First-principles data

* Ca3La (Pm-3m): DFT-PBE (remark: doubtful) density of states within about 0.4 eV of the Fermi level 1.782 states/eV per atom
* WMo₂TaCN₃ (P3m1, #156): revPBE+SOC density of states within about 0.4 eV of the Fermi level 0.327 states/eV per atom
* MoTaS₄ (P3̄m1, #164), point defect P_S (site 1 of 4), substitution level 1/24: PBE+D3(BJ) (remark: doubtful: the average over energy may be far from the value at the Fermi level itself, and can even change the other way) density of states within about 0.4 eV of the Fermi level 0.334 states/eV per atom
* MoTaSe₄ (P6̄m2, #187), point defect Taᵢ×, cell size N_atoms = 24: DFT (LDA) density of states within about 0.4 eV of the Fermi level 0.308 states/eV per atom
* ordered HfSe₁.₅Te₀.₅ (P3m1, #156), point defect Cl_Se (site 1 of 3), substitution level 1/12: rev-vdW-DF2 density of states within about 0.4 eV of the Fermi level 0.429 states/eV per atom
* HfOTe (P3m1, #156), point defect N_O, dopant: N, 11.1%: DFT-r2SCAN density of states within about 0.4 eV of the Fermi level 0.113 states/eV per atom
* WTaS₄ (P6̄m2, #187), point defect As_S (next to 3 Ta), substitution level 1/16: optB88-vdW density of states within about 0.4 eV of the Fermi level 0.368 states/eV per atom
* Ge₂SiC (P4̄m2, #115), point defect Ge_Si×, cell size N_atoms = 32: AM05 density of states within about 0.4 eV of the Fermi level 0.086 states/eV per atom
* NbTi₄N₅ (Immm, #71), point defect O_N (site 3 of 3), dopant: O, 20%: DFT (LDA) density of states within about 0.4 eV of the Fermi level 0.465 states/eV per atom
* AlMoB MAB phase (Cmcm, #63), point defect W_Mo, dopant: W, 10%: DFT-PBEsol density of states within about 0.4 eV of the Fermi level 0.223 states/eV per atom
* Al₂NbTi₄C₃ (R3m, #160): DFT-r2SCAN density of states within about 0.4 eV of the Fermi level 0.325 states/eV per atom
* ordered Ga₀.₈Al₀.₂As₀.₄Sb₀.₆ (R3m, #160), point defect V_As× (next to 4 Ga), cell size N_atoms = 30: DFT-PBE (remark: doubtful) density of states within about 0.4 eV of the Fermi level 0.167 states/eV per atom
* BaPd₂SbBi (Pmm2, #25), point defect Au_Pd (site 1 of 4), dopant: Au, 25%: DFT-PBE density of states within about 0.4 eV of the Fermi level 0.466 states/eV per atom
* L12 PtFe₃ (Pm3̄m, #221): DFT-PBE density of states within about 0.4 eV of the Fermi level 1.168 states/eV per atom, spin polarisation near the Fermi level -29.55 %, largest spin moment on one atom 2.599 μB; vs experiment: ordered moment 2.7 μB (for Fe)
* Ga₂Y (P6/mmm, #191), point defect Sn_Ga, dopant: Sn, 12.5%: DFT-PBE density of states within about 0.4 eV of the Fermi level 0.385 states/eV per atom
* B2 RuAl (Pm-3m): DFT-r2SCAN density of states within about 0.4 eV of the Fermi level 0.705 states/eV per atom
* PtTe (R3̄m, #166): DFT-PBE density of states within about 0.4 eV of the Fermi level 0.449 states/eV per atom
* MgGePb2N4 (I-4), neutral Ge vacancy, 32-atom cell: DFT-PBE density of states within about 0.4 eV of the Fermi level 0.220 states/eV per atom
* TiSn2SSe5 (Cm), Bi substituting for Sn (next to 1 S and 5 Se), 1 in 6: PBE+D3(BJ) density of states within about 0.4 eV of the Fermi level 0.290 states/eV per atom
* Al₃CuTi (P3m1, #156): DFT-PBEsol density of states within about 0.4 eV of the Fermi level 0.570 states/eV per atom
* VCl₃, 2D sheet: DFT-PBE (remark: doubtful) density of states within about 0.4 eV of the Fermi level 0.749 states/eV per atom, spin polarisation near the Fermi level 100 %
* HfRuSr₂O₆ (I4/m, #87): DFT-PBE (remark: doubtful: the average over energy may be far from the value at the Fermi level itself, and can even change the other way) density of states within about 0.4 eV of the Fermi level 0.292 states/eV per atom, spin polarisation near the Fermi level -71.52 %
* Sn₂Ni₂CuAg₃ (Amm2, #38), point defect V_Ag× (next to 4 Ag, 4 Ni and 4 Sn), cell size N_atoms = 32: DFT-PBE density of states within about 0.4 eV of the Fermi level 0.515 states/eV per atom
* CuVSSe (Pmm2), Cd substituting for V, 25% Cd: PW91 density of states within about 0.4 eV of the Fermi level 0.402 states/eV per atom, spin polarisation near the Fermi level 92.14 %, net spin moment of the cell 5 μB, largest spin moment on one atom 1.927 μB